{"compound": "Hf4TaW3Si4", "space_group": "I-42m, no. 121", "system": "ε_biax = -2.25% in the (001) plane, all other strains zero", "method": "PBEsol", "remark": "doubtful", "density of states within about 0.4 eV of the Fermi level [states/eV per atom]": 0.450}
{"compound": "gallia", "space_group": "R-3, no. 148", "system": "external pressure of 3 GPa", "method": "PBEsol", "remark": "without LO-TO splitting", "top optical phonon [cm-1]": 680, "expt.": "Ga2O3 (C2/m): highest zone-centre phonon 767 cm⁻¹ (at room temperature, by Raman scattering, on a single crystal)"}
{"compound": "RbK3I4Br2Cl2", "space_group": "P1, no. 1", "method": "HSE06", "calculated band gap [eV]": 2.92}
{"compound": "InGa4As5", "space_group": "Imm2, no. 44", "method": "r2SCAN+D3(BJ)-ATM", "volume [Å³/atom]": 23.5}
{"compound": "CaMgPt2Al", "space_group": "I-4m2", "method": "r2SCAN+SOC", "volume [Å³/atom]": 19.4}
{"compound": "GaAl2PSb2", "space_group": "P3m1", "system": "+2.4% biaxial strain in the (0001) plane", "method": "HSE06", "calculated smallest direct gap [eV]": 0.181}
{"compound": "Sr3NbSn2O9", "space_group": "P-3m1, no. 164", "system": "at the lattice parameters of Ba3NbSn2O9", "method": "HISS", "calculated band gap [eV]": 0.00}
{"compound": "BaAg2SiS3Se", "space_group": "P1", "method": "HSE06", "remark": "doubtful; without LO-TO splitting", "top optical phonon [cm-1]": 522}
{"compound": "BiAlPAs", "space_group": "P-4m2, no. 115", "system": "at the lattice parameters of TlAlPAs", "method": "LDA", "lowest optical phonon at the zone centre (negative if imaginary) [cm⁻¹]": -86.26}
{"compound": "Mg2Y3Sn", "space_group": "P-3m1, no. 164", "method": "PBEsol", "resistivity times mean free path, ρλ (in the basal plane) [10⁻¹⁶ Ω m²]": 31.59, "resistivity times mean free path, ρλ (along c) [10⁻¹⁶ Ω m²]": 19.13, "Poisson's ratio (Hill average)": 0.276, "longitudinal speed of sound in a polycrystal [km/s]": 4.433, "transverse speed of sound in a polycrystal [km/s]": 2.467, "elastic Debye temperature [K]": 276.9}
{"compound": "MgZnO2", "space_group": "R3m", "system": "+1.2% biaxial strain in the (10-10) plane", "method": "MS-B86bl", "volume [Å³/atom]": 12.4}
{"compound": "RuCuIn", "space_group": "P4/nmm, no. 129", "method": "vdW-DF-cx", "density of states within about 0.2 eV of the Fermi level [states/eV per atom]": 0.642}
{"compound": "HgZn3S2Te2", "space_group": "R3m, no. 160", "method": "vdW-DF-cx", "volume [Å³/atom]": 24.9}
{"compound": "hexagonal Pd2Ge", "space_group": "P-62m", "method": "HSE06", "remark": "without LO-TO splitting", "top optical phonon [cm-1]": 240}
{"compound": "TiZnIn2", "space_group": "P4/mmm, no. 123", "system": "at the lattice parameters of ScZnIn2", "method": "r2SCAN", "remark": "doubtful: differences from other cells or methods may come from unequal k-meshes, smearings or other settings; without LO-TO splitting", "top optical phonon [cm-1]": 195}
{"compound": "W3Mo", "space_group": "Fm-3m, no. 225", "method": "HISS", "calculated band gap [eV]": 0.00}
{"compound": "CuMgBi", "space_group": "C2/m", "method": "PBEsol", "volume [Å³/atom]": 23.0}
{"compound": "La3Y2LuSb3P3", "space_group": "Cm, no. 8", "method": "PBEsol", "remark": "without LO-TO splitting", "top optical phonon [cm-1]": 250}
{"compound": "BaHgSe2", "space_group": "Amm2", "method": "HSE06", "calculated smallest direct gap [eV]": 2.111, "expt.": "BaHgSe2 (Pmc21): band gap 1.56 eV (optical diffuse reflectance spectroscopy)"}
{"compound": "Mo2Se3Te", "space_group": "P-6m2, no. 187", "method": "PET-OMAD-S+D3(BJ) (machine-learned potential)", "remark": "without LO-TO splitting", "top optical phonon [cm-1]": 350}
{"compound": "Ti2PdCu", "space_group": "P4/mmm, no. 123", "system": "at the lattice parameters of Sc2PdCu", "method": "AM05", "net moment [μB/atom]": 0.00}
{"compound": "Al5P2As3", "space_group": "Cm", "method": "SCAN+rVV10", "remark": "doubtful: it includes the strain energy of another functional's geometry", "energy of formation [eV/atom]": -0.64}
{"compound": "SnHg4Se5", "space_group": "I-4, no. 82", "system": "at the lattice parameters of SnCd4Se5", "method": "PBEsol", "calculated smallest direct gap [eV]": 0.800}
{"compound": "CsLi2Sb", "space_group": "Pmmn, no. 59", "method": "LDA", "remark": "doubtful: it includes the strain energy of another functional's geometry", "energy of formation [eV/atom]": -0.62}